Simulation summary

the sodium indium selenide NaInSe2 in #166 was studied in DFT-r2SCAN, where its theoretical direct band gap equals 1.74 eV.
GdMg2Au3 intermetallic in #164 was studied in DFT-r2SCAN, where its largest local moment equals 7.14 μ_B, its μ_0M_s equals 0.73 T, its magnitude of the spin polarisation P at the Fermi energy equals 21 % and its magnetic energy difference ΔE = E_other − E_FM (lowest-energy other order) equals 1 meV per magnetic atom.
ZrSeS2 in #11 was studied in evGW0 from PBE, where its minimum direct band gap (evGW0) equals 1.79 eV.
Al2VO4(PO4) in #5 was studied in DFT-HSE06, where its theoretical direct band gap equals 5.44 eV and its crystallographic density D_x equals 2.06 g/cm^3.
the cesium platinum arsenide Cs2Pt3As4 in #69 was studied in DFT-r2SCAN, where its net spin moment equals 0.00 μB per atom.
Within DFT-PBE, FeVMoO7 in P2/m is found to have a largest local moment of 3.37 μ_B, a μ_0M_s of 0.00 T and a magnetic energy difference ΔE = E_other − E_FM (lowest-energy other order) of -41 meV per magnetic atom. As measured, FeVMoO7 (P-1) has an ordered moment of 4 μB (for Fe, at 4 K, by neutron diffraction).
Within DFT-r2SCAN, Ni6Ge2Si in #189 is found to have a heat of formation of -0.36 eV atom⁻¹.
the sodium manganese indium sulfide NaMnInS3 in #160 was studied in DFT-r2SCAN, where its V/N equals 21.1 A^3/atom.
Within DFT-r2SCAN, CsMn2AsS in #107 is found to have a net spin moment of 0.00 μB per atom.
the strontium aluminum thorium oxide SrAl2ThO6 in #139 was studied in DFT-r2SCAN, where its heat of formation equals -3.55 eV atom⁻¹.
Within DFT-HSE06, antimony sulfochloride in #62 is found to have a theoretical band gap E_g of 2.32 eV.
Within DFT-r2SCAN, HoPaO4 in P4/mmm is found to have a crystallographic density D_x of 9.99 g/cm^3 and a decomposition energy (negative if stable) of -155 meV per atom.
Within DFT-PBE, the lutetium thorium manganese carbide LuThMn2C2 in #93 is found to have a net spin moment of 0.00 μB per atom.
beta-gallium selenide was studied in DFT-r2SCAN, where its r2SCAN high-frequency relative permittivity equals 7.09. In the lab, it shows an electronic permittivity of 7.44 (hexagonal, in the basal plane).
the tungsten cobalt nickel silicide W2CoNiSi2 in #63 was studied in DFT-r2SCAN, where its largest local moment equals 0.57 μ_B, its μ_0M_s equals 0.00 T, its magnitude of the spin polarisation P at the Fermi energy equals 0.0 % and its magnetic energy difference ΔE = E_other − E_FM (lowest-energy other order) equals -2 meV per magnetic atom.
Within HSE06+D3, nitrosyl bromide in #8 is found to have a theoretical band gap E_g of 2.52 eV.